Calculated properties

Experimentally, bulk Cs2PtBr6 (Fm-3m) has an optical gap of 1.88 eV (powder). When a (110)-oriented vacancy-ordered double perovskite Cs2PtBr6 surface in Fm-3m (slab thickness = 11.3 Å) is calculated with PBE0@PBE, the theoretical lowest direct band-gap energy E_dir is 3.127 eV.

Experimentally, bulk Sb2Se3 (phase not stated) has a smallest direct gap of 1.17 eV (polycrystal, stoichiometric). We ran HSE06 on a free-standing 2D crystal of rhombohedral Sb2Se3 (2-layer) (remark: doubtful: the step to a band edge, which was taken from another method's bands, may not hold here) and found that its theoretical lowest direct band-gap energy E_dir is 0.577 eV.

Experimentally, bulk Si (Fd-3m) has a smallest direct gap of 3.48 eV. When the (10-10) surface of hexagonal diamond Si in P63/mmc (16.7 Å film, hydrogen-capped) is calculated with GLLB-SC, the theoretical lowest direct band-gap energy E_dir is 1.131 eV.

Measurements on Al0.40Ga0.60As (alloy, F-43m) find a band gap of 1.92 eV (film, 296 K, band-edge photoluminescence peak energy, composition by AES). When Ga3Al2As5 in R3m is calculated with GGA-PBEsol, the theoretical lowest direct band-gap energy E_dir is 0.804 eV.

We ran LDA on a (110) slab of mercury selenide HgSe (film thickness ~9 Å) and found that its theoretical lowest direct band-gap energy E_dir is 0.551 eV.

In experiments on GeS0.5Se0.5 (alloy, Pnma), the smallest direct gap is 1.38 eV (polarised absorption and photoreflectance). We ran LDA on ordered GeS0.5Se0.5 in P2_1/m and found that its theoretical lowest direct band-gap energy E_dir is 1.006 eV.

Experimentally, bulk BaF2 (Fm-3m) has a smallest direct gap of 11.0 eV (far-UV reflectance). When a (001)-oriented cotunnite-type BaF2 surface (slab thickness = 8.0 Å) is calculated with HSE03, the theoretical lowest direct band-gap energy E_dir is 7.533 eV.

Measurements on bulk HfO2 (monoclinic, P21/c) find a smallest direct gap of 5.61 eV (powder, 300 K, diffuse reflectance). We ran HSE06@PBE on a (100)-oriented surface of hafnium oxide HfO2 in P4_2/nmc (slab thickness = 5.3 Å) and found that its theoretical lowest direct band-gap energy E_dir is 4.206 eV.

In the lab, bulk GaS (P63/mmc) shows a smallest direct gap of 2.92 eV (modulated reflectance at room temperature). We ran PBE0@PBE on a free-standing 2D crystal of beta-GaS (4-layer) and found that its theoretical lowest direct band-gap energy E_dir is 3.605 eV.

When the magnesium osmium hydride Mg2OsH6 in Fm-3m is calculated with HSE06@PBE, the theoretical lowest direct band-gap energy E_dir is 4.628 eV.

When the (100) surface of Zr2SnSiO8 in I-4m2 (3.4 Å film) is calculated with HSE06@PBE, the theoretical lowest direct band-gap energy E_dir is 4.309 eV.

When the (110) surface of ZrSiO4 in I41/amd (9.4 Å film) is calculated with GGA-PBE, the theoretical lowest direct band-gap energy E_dir is 4.431 eV.